Crystal	Symmetry	Case	Theory	Remark	net magnetic moment μ [μ_B/atom]	measured
Ni5Si	C2/m	-	GGA-PBEsol	-	0.06	-
IrErSi3	I4mm	-	PBEsol+U+SOC	-	0.57	-
CuCo2Ti3	P4/mmm	-	rMS-RPBEl	-	0.18	-
Al2Os2NdB	P4/mmm	-	DFT-LDA	-	0.55	-
Pd9V2Ta	P-3m1	-	BLYP	-	0.31	-
PtMn	Pmma	-	WC	-	0.00	-
Y2ScRh3Ni6	C2/m	-	r2SCAN+rVV10	-	0.28	-
Co5Zr	F-43m	-	HSE	-	1.34	-
LiSrCuClF5	P1	-	HISS	-	0.22	-
LaMnFePb2	I-4m2	-	LAK	not the ground state	1.37	-
NiPdAg3	P2/m	at 8 GPa	HSE	-	0.18	-
MoNaCl6	R-3	-	SCAN	-	0.12	-
NiCoNbSi2	F222	-	rMS-RPBEl	-	0.16	-
MnFeGa2	Fm-3m	-	r²SCAN	-	1.46	-
GaMn2Ta	P4/mmm	-	MS0	doubtful: it relaxed to a cell whose proportions differ from the given one's by over 8%	0.47	-
Ga3Co2Mn	P4/mmm	-	PBEsol+SOC	-	0.42	-
magnetite (Fe3O4)	-	at 20 GPa	AM05	doubtful: the run may have ended in a false, metastable or unconverged electronic or spin state	0.86	Fe3O4 (magnetite, Fd-3m) at ambient pressure: saturation moment per atom = 0.586 μB (0 K)
MoCo2Nb2Ta	Cmmm	using the TaNb2W2Mo cell parameters	PBEsol+SOC	-	0.39	-
Gd3RbK2S6	C2/m	-	v2-sregTM	-	1.75	-
Mn2SiMoC4	P3m1	-	r²SCAN	-	0.78	-
RuPbTeO6	P312	at 10 GPa	HSE	-	0.22	-
Cu7Ti	Fm-3m	using the TiIr7 cell parameters	optB86b-vdW	doubtful	0.10	-
L12 Pt3Co	-	+1.5% (001) biaxial strain	GGA-PBEsol	-	0.72	unstrained Co0.25Pt0.75 (Pm-3m): saturation moment per atom = 0.7 μB
CuSrCl4	I4/mcm	-	GGA-PBEsol	not the ground state	0.16	-
NiCo3AgNb	R3m	-	r²SCAN	-	0.70	-
Ti3CuZn2	P4/mmm	-	WC	doubtful	0.00	-
Cd2CoO3	Cc	-	GGA-PBEsol	not the ground state	0.52	-
InCuFeTi	F-43m	-	GGA-PBEsol	not the ground state	0.30	-
Sr2CrNbO6	C2/m	+1% uniaxial strain along [010]	GGA-PBEsol	not the ground state	0.30	-
Mn2RuC6P6	P-31m	-	HSE	not the ground state	0.67	-
Fe2Pb2OS2F2	I4/mmm	-2% (001) biaxial strain	DFT-LDA	-	0.77	-
In2FeSi	P63/mmc	-	r²SCAN	doubtful: it relaxed to a cell whose proportions differ from the given one's by over 8%	0.59	-